SiO2 (C2221): calculated and measured properties

Density. Calculations give 2.256 g/cm³ with LDA, 2.23 g/cm³ with r2SCAN and 2.23 g/cm³ with r2SCAN0. Experiment gives 2.26 g/cm³ (α-tridymite).

Volume. Calculations give 15.8 Å³/atom with SevenNet-0 (machine-learned potential), 15.7 Å³/atom with Tersoff (force field), 15.2 Å³/atom with rigid-ion Morse (force field), 14.91 Å³/atom with r2SCAN, 14.83 Å³/atom with PET-MAD-S 1.6 (machine-learned potential), 15.3 Å³/atom with PBEsol, 15.62 Å³/atom with PET-OMat-S (machine-learned potential), 14.6 Å³/atom with LDA, 14.36 Å³/atom with r2SCAN+D3(BJ), 14.81 Å³/atom with BKS (force field), 14.77 Å³/atom with MACE-MPA-0+D3(BJ) (machine-learned potential), 14.36 Å³/atom with SCAN+rVV10, 15.63 Å³/atom with WC and 15.72 Å³/atom with PBE. Experiment gives 15.08 Å³/atom (diffraction).